DFT results

Formula & Space group & System & Method & Remark & Result & measured \\
\hline
beryllia (BeO) & P6$_{3}$/m & - & HSE06 & - & theoretical widest band gap in the vicinity of the Fermi level 8.360 eV; theoretical energy gap between occupied and unoccupied states 8.360 eV & BeO (bromellite, P63mc): band gap = 10.2 eV \\
Hg$_{3}$Cd$_{4}$SeTe$_{6}$ & P1 & - & GW (G0W0 from HSE06) & - & theoretical widest band gap in the vicinity of the Fermi level 0.613 eV; theoretical energy gap between occupied and unoccupied states 0.613 eV & - \\
Sn$_{4}$TiS$_{5}$Se$_{5}$ & - & neutral antisite S on the Se sublattice (site 5 of 5) in a sheet, 30-atom cell & TASK & - & theoretical widest band gap in the vicinity of the Fermi level 1.000 eV; theoretical energy gap between occupied and unoccupied states 1.000 eV & - \\
PbLaO$_{2}$Cl & P2$_{1}$/m & - & r²SCAN+rVV10 & - & theoretical widest band gap in the vicinity of the Fermi level 3.531 eV; theoretical energy gap between occupied and unoccupied states 3.531 eV & - \\
PdZnF6 & R-3 & Ga substituting for Zn, 1 in 4 & DD-RSH-CAM & - & theoretical widest band gap in the vicinity of the Fermi level 3.241 eV; theoretical energy gap between occupied and unoccupied states 0.000 eV; net spin magnetisation per cell 1 μB; largest single-site spin moment (m$_{max}$) 0.342 μB & - \\
In$_{2}$S$_{2}$Te & I4$_{1}$md & O replacing S, 1 in 12 & HSE06 & - & theoretical widest band gap in the vicinity of the Fermi level 2.345 eV; theoretical energy gap between occupied and unoccupied states 2.345 eV & - \\
MnHgF$_{6}$ & R$\bar{3}$ & - & DD-r²SCANH & - & theoretical widest band gap in the vicinity of the Fermi level 5.718 eV; theoretical energy gap between occupied and unoccupied states 5.718 eV; largest single-site spin moment (m$_{max}$) 2.717 μB & - \\
NiAs-type magnesium telluride & - & As replacing Te, 1 in 24 & TM & - & theoretical widest band gap in the vicinity of the Fermi level 1.004 eV; theoretical energy gap between occupied and unoccupied states 0.000 eV & undoped MgTe (F-43m): band gap = 3.67 eV (2 K) \\
Al$_{2}$BiLaO$_{6}$ & Imm2 & P replacing O (site 2 of 3), 16.7% P & r2SCAN & - & theoretical widest band gap in the vicinity of the Fermi level 1.220 eV; theoretical energy gap between occupied and unoccupied states 0.000 eV & - \\
beta-Ga2O3 & C2/m & Ni substituting for Ga (4-fold site), 1 in 12 & HSE06 & - & theoretical widest band gap in the vicinity of the Fermi level 3.042 eV; theoretical energy gap between occupied and unoccupied states 3.042 eV; net spin magnetisation per cell 3 μB; largest single-site spin moment (m$_{max}$) 2.068 μB & undoped Ga2O3 (C2/m): band gap = 4.8 eV (approximate) \\
NH$_{4}$At & P$\bar{4}$3m & As replacing N, 1 in 8 & HSE06 & - & theoretical widest band gap in the vicinity of the Fermi level 3.373 eV; theoretical energy gap between occupied and unoccupied states 3.373 eV & - \\
SnMnAg$_{2}$S$_{4}$ & I$\bar{4}$2m & - & PBE0-1/3 & - & theoretical widest band gap in the vicinity of the Fermi level 2.613 eV; theoretical energy gap between occupied and unoccupied states 2.613 eV; largest single-site spin moment (m$_{max}$) 4.500 μB & SnMnAg2S4 (monoclinic): band gap = 2.0 eV \\
LuCaNaH$_{6}$ & P$\bar{6}$ & neutral antisite Na on the Ca sublattice, 54-atom cell & HSE06 & - & theoretical widest band gap in the vicinity of the Fermi level 4.242 eV; theoretical energy gap between occupied and unoccupied states 0.000 eV & - \\
ordered Sc$_{0.875}$Al$_{0.125}$N & Pmmm & C replacing N (site 1 of 4), 1 in 16 & HSE06 & - & theoretical widest band gap in the vicinity of the Fermi level 0.706 eV; theoretical energy gap between occupied and unoccupied states 0.000 eV & - \\
InYSe$_{2}$ & R3m & - & LDA & - & theoretical widest band gap in the vicinity of the Fermi level 0.494 eV; theoretical energy gap between occupied and unoccupied states 0.494 eV & - \\
coesite (silicon dioxide) & - & Li replacing Si (site 1 of 2), 1 in 8 & HSE06 & - & theoretical widest band gap in the vicinity of the Fermi level 4.179 eV; theoretical energy gap between occupied and unoccupied states 1.811 eV; net spin magnetisation per cell 3 μB; largest single-site spin moment (m$_{max}$) 0.728 μB & undoped SiO2 (phase not stated): band gap = 9.0 eV (indirect) \\
Rb2NaScBr6 & I4/m & - & HSE06 & - & theoretical widest band gap in the vicinity of the Fermi level 4.635 eV; theoretical energy gap between occupied and unoccupied states 4.635 eV & - \\
W$_{6}$PCl$_{17}$ & Imm2 & neutral F in an interstitial position, 24-atom cell & r2SCAN & doubtful: the cells may be in different spin or electronic states, so their differences needn't come from the stated change & theoretical widest band gap in the vicinity of the Fermi level 0.470 eV; theoretical energy gap between occupied and unoccupied states 0.470 eV & - \\
Cs2GeSe4 & P-1 & neutral Xe interstitial, 28-atom cell & PBEsol & - & theoretical widest band gap in the vicinity of the Fermi level 1.491 eV; theoretical energy gap between occupied and unoccupied states 1.491 eV & - \\
Tl$_{5}$Nb$_{2}$S$_{4}$Br$_{9}$ & C2/m & Pb replacing Tl (6-fold site), 1 in 10 & r²SCAN+SOC & - & theoretical widest band gap in the vicinity of the Fermi level 1.760 eV; theoretical energy gap between occupied and unoccupied states 0.000 eV & - \\
TiSi$_{7}$C$_{8}$ & Cm & neutral Ti self-interstitial, 64-atom cell & r2SCAN & doubtful: the cell isn't fully relaxed & theoretical widest band gap in the vicinity of the Fermi level 1.549 eV; theoretical energy gap between occupied and unoccupied states 0.220 eV & - \\
ordered Cs$_{0.5}$Li$_{0.5}$I & P4/nmm & neutral Li vacancy, 64-atom cell & HSE06 & - & theoretical widest band gap in the vicinity of the Fermi level 4.489 eV; theoretical energy gap between occupied and unoccupied states 0.000 eV & - \\
PdCa$_{2}$H$_{4}$ & I4/mmm & neutral Pd vacancy, 35-atom cell & LDA & - & theoretical widest band gap in the vicinity of the Fermi level 1.094 eV; theoretical energy gap between occupied and unoccupied states 1.094 eV & - \\
La$_{3}$NTe$_{3}$ & C2/m & C replacing N, 1 in 4 & HISS & - & theoretical widest band gap in the vicinity of the Fermi level 0.892 eV; theoretical energy gap between occupied and unoccupied states 0.847 eV; net spin magnetisation per cell 1 μB; largest single-site spin moment (m$_{max}$) 0.307 μB & - \\
strontium orthostannate (Sr$_{2}$SnO$_{4}$) & Cmce & vanadium replacing Sn, 1 in 4 & DD-RSH-CAM & - & theoretical widest band gap in the vicinity of the Fermi level 6.141 eV; theoretical energy gap between occupied and unoccupied states 6.141 eV; net spin magnetisation per cell 1 μB; largest single-site spin moment (m$_{max}$) 1.008 μB & undoped Sr2SnO4 (Cmce): optical gap = 4.6 eV (roughly, at an unstated temperature, by optical absorption) \\
Si$_{35}$C$_{34}$O & P3 & - & r2SCAN & - & theoretical widest band gap in the vicinity of the Fermi level 1.738 eV & - \\
lithium hafnium chloride (Li$_{2}$HfCl$_{6}$) & - & Se replacing Cl in a sheet, 1 in 24 & HSE12s & - & theoretical widest band gap in the vicinity of the Fermi level 2.257 eV; theoretical energy gap between occupied and unoccupied states 1.672 eV; net spin magnetisation per cell 1 μB; largest single-site spin moment (m$_{max}$) 0.632 μB & - \\
bismuth selenoiodide (BiSeI) & P2$_{1}$/m & Sn replacing Bi, 12.5% Sn & rVV10 & - & theoretical widest band gap in the vicinity of the Fermi level 0.628 eV; theoretical energy gap between occupied and unoccupied states 0.000 eV & undoped BiSeI (Pnma): optical gap = 1.28 eV (optical absorption) \\
Ge3Si3N8 & P-6 & Bi substituting for Si, 1 in 6 & DD-r²SCANH & doubtful: a missing or small moment may come from starting with too little spin, or none & theoretical widest band gap in the vicinity of the Fermi level 1.617 eV; theoretical energy gap between occupied and unoccupied states 0.000 eV; net spin magnetisation per cell 0.000 μB; largest single-site spin moment (m$_{max}$) 0.000 μB & - \\
FeSi-type RuSi & P213 & Ca substituting for Ru, 1 in 16 & HISS & - & theoretical widest band gap in the vicinity of the Fermi level 0.779 eV; theoretical energy gap between occupied and unoccupied states 0.779 eV & undoped RuSi (P213): band gap = 0.26 eV (electrical transport) \\
indium disilicate (In$_{2}$Si$_{2}$O$_{7}$) & C2/m & W replacing Si, 1 in 6 & PBEsol & doubtful: the moment doesn't fit the electron count, so bands are partly filled on this k-mesh & theoretical widest band gap in the vicinity of the Fermi level 2.572 eV; theoretical energy gap between occupied and unoccupied states 0.000 eV & - \\
In3Al3P5Sb & Cm & neutral Al vacancy (next to 4 P), 36-atom cell & r2SCAN & - & theoretical widest band gap in the vicinity of the Fermi level 1.234 eV; theoretical energy gap between occupied and unoccupied states 0.000 eV & - \\